r2SCAN+rVV10 run on PbZrO3 (R3c) finished: volume = 14.3 Å³ per atom; vs measured: PbZrO3 (Pbam): volume = 14.25 Å³/atom (300 K, diffraction)
DFT-r2SCAN run on TmPt4Hg (F-43m) finished: volume = 17.9 Å³ per atom
DFT-PBE run on SmBi2O4I (P4/mmm) finished: ρ = 8.11 g/cm3
DFT-PBE run on YCoGa5 (P4/mmm) finished: volume = 17.5 Å³ per atom
DFT-HSE06 run on Y4O4S3 (Amm2) finished: computed min. direct gap = 3.09 eV
DFT-HSE06 run on KCdInAs2 (I-4m2) finished: computed min. direct gap = 0.53 eV
DFT-r2SCAN run on GdIrSi3 (I4mm) finished: ρ = 8.38 g/cm3, energy relative to competing phases = -23 meV atom⁻¹, cohesive energy per atom = 5.86 eV per atom, total DOS at the Fermi energy = 0.27 per eV per atom
r2SCAN+U run on Rb2Fe2O5 (I2_13) finished: ρ = 3.68 g/cm3, energy relative to competing phases = 206 meV atom⁻¹
DFT-r2SCAN run on CsK3Au4 (Pmm2), no spin finished: volume = 34.5 Å³ per atom
r2SCAN0 run on RbBeSiF7 (P3m1) finished: computed min. direct gap = 10.17 eV, ρ = 2.83 g/cm3
DFT-r2SCAN run on NaNbTe2 (P6_3/mmc) finished: volume = 25.5 Å³ per atom
DFT-r2SCAN run on alpha-quartz BeF2 (P3121) finished: net magnetization = 0.00 Bohr magnetons per atom
r2SCAN+rVV10 run on TiVO4 (Imm2) finished: highest magnetic moment on any atom = 0.81 Bohr magnetons, magnetization = 0.18 T, magnitude of the spin polarization at the Fermi level = 100 %, lowest energy among non-FM spin configurations, referenced to FM = 5 meV per magnetic atom
r2SCAN+U run on LiCrMo2O8 (P2) finished: highest magnetic moment on any atom = 2.38 Bohr magnetons, magnetization = 0.00 T, lowest energy among non-FM spin configurations, referenced to FM = -1 meV per magnetic atom; vs measured: LiCrMo2O8 (P-1): ordered moment = 2.3 μB (for Cr, low-temperature neutron diffraction)
r2SCAN+U run on Y3Al3Cr2O12 (Ia-3d) finished: volume = 11.2 Å³ per atom
r2SCAN+D3 run on EuTe (F-43m) finished: net magnetization = 3.50 Bohr magnetons per atom